First-principles data

Al₂PSb in P4̄m2
functional: PBEsol on HSE06 bands with spin–orbit coupling
electron mobility at 300 K (mean over directions): 675.0 cm²/(V s)
electron mobility at 300 K (in the basal plane): 602.9 cm²/(V s)
electron mobility at 300 K (along c): 819.3 cm²/(V s)
electron mobility at 300 K (along the stress): 819.3 cm²/(V s)
electron mobility at 300 K (across the stress, on average): 602.9 cm²/(V s)
hole mobility at 300 K (mean over directions): 654.1 cm²/(V s)

rock-salt TiN in Fm-3m
functional: GGA-PBE
density of states within about 0.2 eV of the Fermi level: 0.408 states/eV per atom
mean Fermi velocity: 7.231 10⁵ m/s
Drude plasma energy (mean over directions): 7.875 eV
resistivity times mean free path, ρλ (mean over directions): 5.960 10⁻¹⁶ Ω m²
experiment: plasma energy = 7 eV

cubic barium chloride in Fm3̄m
functional: LDA
computed smallest direct gap: 5.318 eV

SrAg₃ in Pm3̄m
functional: GGA-PBEsol
density: 7.743 g/cm³
mean distance to the nearest neighbour: 3.147 Å
lattice constant a: 4.451 Å
mean distance from Sr to its 12 nearest neighbours: 3.147 Å
mean distance from Ag to its 12 nearest neighbours: 3.147 Å

GaAlSb₂ in P4̄m2, +2.4% (001) biaxial strain, out-of-plane dimension fixed
functional: GGA-PBEsol
energy relative to the unstrained cell: 10.88 meV/atom
mean in-plane stress, positive in tension: 2.609 GPa

cubic diamond (carbon)
functional: PET-OMat-S (machine-learned potential)
mean lattice thermal conductivity at 300 K: 2215 W/(m K)
mean lattice thermal conductivity at 300 K with a single isotope of each element: 3141 W/(m K)
experiment: thermal conductivity = 2000 W/(m K) (diamond, type I)

platinum, at 5 GPa
functional: GGA-PBE
density of states within about 0.2 eV of the Fermi level: 1.736 states/eV per atom
mean Fermi velocity: 4.406 10⁵ m/s

TiMoN in P3m1
functional: r²SCAN
resistivity at 300 K: 19.7 μΩ cm

cubic Laves phase CaPd₂
functional: LDA
computed band gap: 0.00 eV

HfMoVC₂ in R3m
functional: GGA-PBEsol
remark: without LO-TO splitting
highest zone-center phonon frequency: 674 cm⁻¹

alpha-titanium, under biaxial strain of +0.8% in the (0001) plane
functional: GGA-PBEsol
density of states within about 0.2 eV of the Fermi level: 1.068 states/eV per atom
mean Fermi velocity: 2.747 10⁵ m/s
Drude plasma energy (mean over directions): 3.961 eV
Drude plasma energy (in the basal plane): 3.975 eV
Drude plasma energy (along c): 3.932 eV
resistivity times mean free path, ρλ (mean over directions): 11.33 10⁻¹⁶ Ω m²
experiment: unstrained Ti (P63/mmc): plasma energy = 2.52 eV (Drude fit by eye to infrared optical constants)

B2NP in P3m1, -0.75% biaxial strain in the (0001) plane
functional: GGA-PBE
remark: doubtful: the gap is so narrow that the bands may be inverted
mean electron effective mass: 0.42 electron masses

copper, under biaxial strain of +1.6% in the (001) plane
functional: RPBE
resistivity times mean free path, ρλ (in the basal plane): 6.941 10⁻¹⁶ Ω m²
resistivity times mean free path, ρλ (along c): 7.060 10⁻¹⁶ Ω m²
mean in-plane stress, positive in tension: 1.460 GPa

Mo₂RhAl₅ in P4/mmm
functional: r²SCAN
lowest optical phonon at the zone centre (negative if imaginary): 99.77 cm⁻¹

rock-salt tin arsenide in Fm3̄m
functional: r²SCAN
remark: without LO-TO splitting
highest zone-center phonon frequency: 81 cm⁻¹

antifluorite sodium selenide in Fm3̄m, +1% (111) biaxial strain, out-of-plane dimension fixed
functional: GGA-PBEsol
computed smallest direct gap: 1.940 eV